Formula	Symmetry	System	Functional	Remark	Result	experimental value
rutile-type NiF2	-	-	PET-OMat, Reuss's bound at 300 K, on a structure that the potential relaxed and DFT didn't	-	bulk modulus 102 GPa	bulk modulus 119 GPa
NiWO4	P2/c	-	LDA	-	spin moment of Ni 1.32 μB	ordered moment 2.25 μB (single crystal, for Ni, single-crystal neutron diffraction)
cubic FeGe	-	-	BLYP	-	volume 14 Å³/atom	volume 12.89 Å³/atom (diffraction)
aragonite CaCO3	-	-	PBE0	of the electrons alone, at long wavelengths	refractive index 1.62; birefringence 0.146	refractive index 1.632 (aragonite, at 589 nm, mean refractive index over directions), size of the birefringence 0.155 (aragonite, at 589 nm, biaxial, gamma minus alpha)
GdScO3	Pnma	-	PBE+D3	of the electrons alone, at long wavelengths	refractive index 2.23; birefringence 0.0614	GdScO3 (Pnma): refractive index 2.17 (film, ellipsometry at 400 nm)
BaHo2CuO5	Pnma	-	r²SCAN	-	lattice constant a 12.100 Å; lattice constant b 5.634 Å; lattice constant c 7.106 Å	a = 12.182, b = 5.663, c = 7.134 Å (diffraction, on the paper's own axes)
LiI	Fm-3m, no. 225	-	HSEsol	-	computed band gap 5.3 eV	band gap 5.9 eV
L12-ordered Fe3Pt	-	-	PBE0	-	volume 13 Å³/atom	volume 12.97 Å³/atom (diffraction)
BaAl4Se7	Pc, no. 7	-	optB88-vdW	-	formation energy -1.2 eV/atom	-
ZrGeO4	I4_1/a, no. 88	-	LAK	-	isotropic shear modulus 91.8 GPa; isotropic Young's modulus 241 GPa; isotropic Poisson's ratio 0.315; elastic constant C11 410 GPa; elastic constant C12 170 GPa; elastic constant C13 136 GPa	-
Ni3S4	Fd-3m	-	HSEsol	-	spin moment of Ni 1.27 μB	-
Zn2Te3O8	C2/c	-	r²SCANh	-	volume 15 Å³/atom	volume 14.82 Å³/atom (diffraction)
EuBiW2O9	Pnma, no. 62	-	r²SCAN	-	computed band gap 0.3 eV	-
SbTeI	C2/m, no. 12	on the r2SCAN+rVV10 structure	an optimally tuned hybrid with spin-orbit coupling	-	computed least direct gap 1.39 eV	-
spinel ZnCo2O4	-	-	r²SCAN+rVV10	without LO-TO splitting	highest zone-center phonon 732 cm-1	ZnCo2O4 (Fd-3m): highest zone-centre phonon 717.8 cm⁻¹ (film, resonance Raman)
LaIn3	Pm-3m, no. 221	-	r²SCAN	-	formation energy -0.6 eV/atom	formation enthalpy -209 kJ/mol (AuCu3 type, 298 K, calorimetry)
LiMgVO4	Cmcm, no. 63	-	r²SCAN0	of the electrons alone, at long wavelengths	refractive index 1.78; birefringence 0.0279	-
rock-salt KI	-	on the r2SCAN+rVV10 structure	evGW0	-	computed least direct gap 6.87 eV	band gap 6.2 eV (rocksalt)
BaGa4Se7	Pc, no. 7	-	vdW-DF2	-	lattice constant a 7.973 Å; lattice constant b 6.829 Å; lattice constant c 15.367 Å; cell angle β 121.07 degrees	a = 7.625, b = 6.511, c = 14.702 Å (X-ray diffraction, on the paper's own axes)
cochromite (CoCr2O4)	-	-	BEEF-vdW	-	spin moment of Co 2.31 μB; spin moment of Cr 2.42 μB	-
phenacite-type Ge3N4	-	-	BEEF-vdW	-	lattice constant a 8.139 Å; lattice constant c 3.120 Å	a = 8.028, c = 3.077 Å (β)
Cr3Si-type Nb3Al	-	-	HSEsol	-	spin moment of Nb 0.00 μB	-
cubic RbCaF3	-	-	optB88-vdW	-	computed least direct gap 6.74 eV	band gap 10.8 eV (perovskite, impurity luminescence excitation spectrum)
Cs2Hg6S7	P4_2nm, no. 102	-	PBE+D3	-	volume 28 Å³/atom	volume 27.62 Å³/atom (215 K, diffraction)
PbCl2-type ThS2	-	-	revPBE	-	formation energy -1.9 eV/atom	formation enthalpy -627.6 kJ/mol (orthorhombic, 298 K)
tetragonal TlS	I4/mcm	on the r2SCAN+rVV10 structure	HSE06	-	computed band gap 1.1 eV	band gap 0.96 eV (single crystal, thermal gap from intrinsic conductivity normal to the cleavage plane)
BiCdO2Cl	P2_1/m, no. 11	-	PBEsol	-	lattice constant a 6.062 Å; lattice constant b 4.165 Å; lattice constant c 7.531 Å; cell angle β 99.70 degrees	a = 7.588, b = 4.14, c = 6.059 Å (293 K, powder X-ray diffraction, on the paper's own axes)
rock-salt NaF	-	-	PBEsol	-	formation energy -2.7 eV/atom	formation enthalpy -136 kcal/mol (NaCl type, 298 K)
half-Heusler MnIrSn	-	-	optB86b-vdW	-	lattice constant a 6.104 Å	a = 6.182 Å (diffraction)
BaPd(IO3)4	P1, no. 1	-	B3LYP	-	volume 19 Å³/atom	volume 16.60 Å³/atom (293 K, diffraction)
OsSb2	Pnnm	-	r²SCAN-L	-	lattice constant a 5.990 Å; lattice constant b 6.757 Å; lattice constant c 3.265 Å	a = 5.912, b = 6.653, c = 3.196 Å (diffraction, on the paper's own axes)
Ba(N3)2	P21/m	-	PBE	-	volume 17 Å³/atom	-